Calculated properties

r2SCAN+rVV10 gives TlInCl₆ [#12] a density of 4.21 g/cc and a cohesive energy of 2.78 eV/atom. PBEsol gives In₄PAs₃/AlIn₃As₄ (ε = +0.5%, cation-first stacking, Ge–Ge pairs) an absolute strain in the barrier layer of 0.345 %. r²SCAN predicts that LaRu₂B₂ [#70] has a heat of formation of -0.59 eV/atom. r2SCAN+U (on a learned potential's structures, which DFT didn't relax again where its forces were small, with any size correction from that potential's own relaxations) gives CeBi₂O₄S [#123] a migration barrier for vacancy-mediated O diffusion of 0.34 eV. r2SCAN+rVV10 gives CaO₂ [#15] a heat of formation of -2.23 eV/atom. In the lab, CaO2 (I4/mmm) shows a formation enthalpy of -157.5 kcal/mol. r²SCAN gives MgIrGa [#62] a density of 9.68 g/cc, a signed distance to the hull of all other phases (positive above) of 25 meV atom⁻¹, a cohesive energy of 4.39 eV/atom and a DOS at the Fermi level of 0.37 per eV per atom. HSE06 gives three-coordinated O vacancy next to the Al dopant in the HfO₂ layer of a HfO₂ (4 nm)/SiO₂ (3 nm) stack an E_B of 1.31 eV. LDA gives Sn in Cu at 390 °C and −0.8 GPa (remark: positive pressure is hydrostatic tension) a solute–vacancy binding energy of 0.461 eV, a lattice relaxation volume of the solute of 10.2 Å^3, a pre-exponential frequency factor of 3.41 THz and a log10 of the solute diffusion coefficient in cm²/s of -15.92. r²SCAN predicts that ordered PdAs₁.₅P₀.₅ [#148] has a density of 7.35 g/cc, a signed distance to the hull of all other phases (positive above) of 38 meV atom⁻¹, a cohesive energy of 3.71 eV/atom and a DOS at the Fermi level of 0.11 per eV per atom. r²SCAN predicts that NaNi₂Ga(100) surface [#225] has a surface formation energy of 0.03 J/m^2. r²SCAN predicts that Ac2ZnTiO6 [Fm-3m] has a heat of formation of -3.25 eV/atom. PBE predicts that CaBi₂(130) surface [#63] has a vacuum work function of 3.58 eV. PBEsol gives CaRhGe [#62] a density of 6.46 g/cc and a DOS at the Fermi level of 0.49 per eV per atom. r²SCAN gives Pt₃Sn(114) surface [#139] a vacuum work function of 5.10 eV. r2SCAN+rVV10 gives Rb2TiF6 [P-3m1] (remark: or more) a largest principal value of the conduction-band effective mass tensor of 50 m_e. r²SCAN predicts that Li₃BiO₃ [#148] has a V/N of 13.3 A^3/atom. In the lab, Li3BiO3 (P-1) shows a volume of 12.51 Å³/atom (diffraction).